Simulation summary

We ran r2SCAN on InGaN₂ [P3m1] (-2% uniaxial deformation along [0001]) (remark: without LO-TO splitting) and found that its ω_max(Γ) is 673 cm-1. We ran PET-OMAD-S (machine-learned potential) on CaAuAs [P6₃mc] (at the lattice parameters of CaAuSb) (remark: without LO-TO splitting) and found that its ω_max(Γ) is 202 cm-1. When Ti₂MoNbC₄ [P4mm] is calculated with PBEsol (remark: without LO-TO splitting), the ω_max(Γ) is 660 cm-1. We ran PBEsol on RbInGeBr₆ [P312] (remark: without LO-TO splitting) and found that its ω_max(Γ) is 195 cm-1. We ran PBEsol on Sr₂MnSeO₆ [I4/m] (at the lattice parameters of Sr₂MnTeO₆) (remark: without LO-TO splitting) and found that its ω_max(Γ) is 552 cm-1. When In₅N₂As₃ [I-4m2] is calculated with PET-OMat-S (machine-learned potential) (remark: without LO-TO splitting), the ω_max(Γ) is 425 cm-1. We ran r2SCAN on TiInSn [Cmcm] (remark: without LO-TO splitting) and found that its ω_max(Γ) is 234 cm-1. We ran PBEsol on Cu3Sn [P63/mmc] (remark: without LO-TO splitting) and found that its ω_max(Γ) is 229 cm-1. When thortveitite-type indium disilicate (-0.8% uniaxial deformation along [010]) is calculated with r2SCAN (remark: without LO-TO splitting), the ω_max(Γ) is 1151 cm-1. Experimentally, unstrained In2Si2O7 (C2/m) has a highest zone-centre phonon of 1175 cm⁻¹ (infrared spectroscopy). We ran r2SCAN on RuNi₃Al₄ [P4/mmm] (remark: without LO-TO splitting) and found that its ω_max(Γ) is 401 cm-1. When cadmium diarsenide (CdAs₂) [I4₁22] (under uniaxial strain of -2.25% in the [110] direction, other dimensions fixed) is calculated with HSE06 (remark: without LO-TO splitting), the ω_max(Γ) is 268 cm-1. We ran EAM (force field) on CoPt₂Cu [Pmmm] (remark: without LO-TO splitting) and found that its ω_max(Γ) is 243 cm-1. We ran r2SCAN on L10 iron platinum [P4/mmm] (remark: without LO-TO splitting) and found that its ω_max(Γ) is 239 cm-1. When MnRuCoAl [F-43m] is calculated with PET-OMat-S (machine-learned potential) (remark: without LO-TO splitting), the ω_max(Γ) is 341 cm-1. We ran r2SCAN+D3(BJ)-ATM on Sr₃Sc₂O₅Te [P4/mmm] (remark: without LO-TO splitting) and found that its ω_max(Γ) is 755 cm-1. We ran r2SCAN+D3(BJ) on P₂Te₅ [C2/m] (remark: without LO-TO splitting) and found that its ω_max(Γ) is 293 cm-1. We ran r2SCAN+D3(BJ) on Sc₂AsPSe₈ [P1] (remark: without LO-TO splitting) and found that its ω_max(Γ) is 426 cm-1. We ran CHGNet 0.3.0 (machine-learned potential) on CsCl-type iron monosilicide (+2% (110) biaxial strain) (remark: without LO-TO splitting) and found that its ω_max(Γ) is 145 cm-1. When unstrained FeSi (cubic, P213) is measured, the highest zone-centre phonon is 466 cm⁻¹ (single crystal, 20 K, infrared reflectivity with Kramers-Kronig analysis). We ran PBEsol on BaSr₃Mg₂P₄ [Cm] (remark: without LO-TO splitting) and found that its ω_max(Γ) is 320 cm-1. When Lu₃CuO₆ [P-1] is calculated with N12 (remark: without LO-TO splitting), the ω_max(Γ) is 645 cm-1. We ran HSE12s on TaPt [Cmcm] (remark: without LO-TO splitting) and found that its ω_max(Γ) is 192 cm-1. We ran PET-OMAD-S (machine-learned potential) on TiRu₂PtAl₂ [Cmmm] (remark: without LO-TO splitting) and found that its ω_max(Γ) is 342 cm-1. We ran PET-OMAD-S (machine-learned potential) on B2 CoGa (P = 6 GPa) (remark: without LO-TO splitting) and found that its ω_max(Γ) is 255 cm-1. We ran r2SCAN on BiSbO4 [I41/a] (remark: without LO-TO splitting) and found that its ω_max(Γ) is 715 cm-1. Experimentally, BiSbO4 (C2/c) has a highest zone-centre phonon of 783 cm⁻¹ (powder, Raman). When Ti₂SnSSe₅ [P3m1] is calculated with r2SCAN+D3(BJ) (remark: without LO-TO splitting), the ω_max(Γ) is 329 cm-1. We ran PBEsol on Rh3PtGa2 [P2/m] (remark: without LO-TO splitting) and found that its ω_max(Γ) is 254 cm-1. We ran PET-OMAD-S (machine-learned potential) on La₃PAs₂ [Immm] (remark: without LO-TO splitting) and found that its ω_max(Γ) is 207 cm-1. When cubic SrTiO3 [Pm-3m] (+1.12% shear strain between [110] and [001]) is calculated with r2SCAN (remark: without LO-TO splitting), the ω_max(Γ) is 540 cm-1. When unstrained SrTiO3 (cubic perovskite, Pm-3m) is measured, the highest zone-centre phonon is 544 cm⁻¹ (single crystal, 300 K, infrared ellipsometry). When Zr₂As [I4/mmm] is calculated with PET-OMAD-S (machine-learned potential) (remark: without LO-TO splitting), the ω_max(Γ) is 279 cm-1. When K3Ta2BiO9 [P-3m1] (+2.25% biaxial strain in the (0001) plane, other dimensions held) is calculated with MACE-MPA-0 (machine-learned potential) (remark: without LO-TO splitting), the ω_max(Γ) is 749 cm-1. When 2H-BaNiO3 [P63/mmc] (-2% uniaxial strain along [0001]) is calculated with r2SCAN (remark: without LO-TO splitting), the ω_max(Γ) is 667 cm-1. When Mg₄IrCu [I422] is calculated with HSE06 (remark: without LO-TO splitting), the ω_max(Γ) is 298 cm-1.